triclinic Ag₈Hg₃Sn₄NbSe₁₆ in P1, (-122) surface plane | r2SCAN+rVV10 | specific surface energy: 0.32 J m-2
triclinic Sr₃Mg₈Cr(PO₄)₈ in P-1 | PBE0 | formation energy: -2.77 eV atom⁻¹
cubic (SF₆)₇(PF₆) in Im-3m | rev-vdW-DF2 | atomic volume: 14.4 Å³/atom
SrAu2 in Imma | DFT (r2SCAN) | mean E_vac for a set of vacancies: 1.01 eV
Li2CdGeS4 in Pmn21 | DFT (r2SCAN) | theoretical E_g (direct): 2.83 eV; vs measured: band gap = 3.15 eV
TaPt2 in Cmcm, (001) surface | the study of adsorption in BEEF-vdW (on RPBE's structures) | BEEF-vdW ensemble spread of the O* binding energy: 0.27 eV
monoclinic YTiNbO₆ in P2₁/c | a search for hops corrected in HSE06 (with a learned potential, which alone relaxed some or all structures) | E_m (Cu_i, lowest-barrier path, HSE06): 0.746 eV
monoclinic Rb₂Ti₄O₉ in C2/m | DFT (r2SCAN) | G: 37 GPa | E-modulus: 95 GPa
BaAuSn3 in I4mm | DFT (r2SCAN) | G: 22 GPa | E-modulus: 59 GPa
RbAgS3 in C2/c | DFT (r2SCAN) | ρ_calc: 3.53 g cm⁻³ | energy relative to the most stable decomposition products: 48 meV per atom | E_coh per atom: 3.00 eV atom⁻¹
tetragonal Pr₂CdSi₂ in P4/mbm, (210) surface plane | DFT (r2SCAN) | vacuum work function: 3.85 eV
hexagonal Zr₄AlN₂ in P6₃/mmc | DFT (r2SCAN) | ρ_calc: 6.08 g cm⁻³ | energy relative to the most stable decomposition products: 80 meV per atom | E_coh per atom: 6.39 eV atom⁻¹ | total DOS at the Fermi energy: 0.56 per eV per atom
Rb2MnTe2 in Ibam | DFT (r2SCAN) | K_0: 17 GPa
tetragonal ScPt₆Sb in P4/mmm | r2SCAN+rVV10 | ρ_calc: 17.36 g cm⁻³ | energy relative to the most stable decomposition products: 46 meV per atom | E_coh per atom: 6.13 eV atom⁻¹ | total DOS at the Fermi energy: 0.39 per eV per atom
monoclinic Zn₂GeSiN₄ in P2₁, (10-1) surface plane | DFT (r2SCAN) (remark: may be polar) | specific surface energy: 2.09 J m-2
monoclinic SrBiO₂(NO₃) in Cm, (131) surface plane | DFT (r2SCAN) | specific surface energy: 0.47 J m-2
monoclinic Zn₃TeS₂ in Cc, Fe at an interstitial site (Feᵢ) | r2SCAN, against HSE06's band edges | donor ionization energy ΔE_D from the conduction band edge: 0.58 eV | min(E_T − E_V, E_C − E_T) for the deepest defect level: 0.58 eV
tetragonal PdAg₃ in I4/mmm | DFT (r2SCAN) | K_0: 121 GPa
In3AlP4 in P-43m | HSEsol | theoretical energy gap: 2.08 eV; vs measured: In3AlP4 (alloy, P63mc): band gap = 2.05 eV (nanostructure, 300 K, cathodoluminescence)
tetragonal Zr₂In₃ in P4/m | r2SCAN+rVV10 | atomic volume: 21.9 Å³/atom
orthorhombic ZrSn₂S₄ in Pbam, scheme: MBD-FI, parts: chains | HSE06+TS (on r2SCAN+rVV10's structures) | binding energy between chains from HSE06 with Tkatchenko–Scheffler dispersion: 318 meV/Å
CuGa2AsS2 in I-4m2 | hybrid DFT (HSE06) | theoretical E_g (direct): 1.16 eV
CdZn2S3 in Cmc21 | DFT (r2SCAN) | formation energy: -0.92 eV atom⁻¹
orthorhombic NdRhIn₂ in Cmcm | r2SCAN+rVV10 | K_0: 94 GPa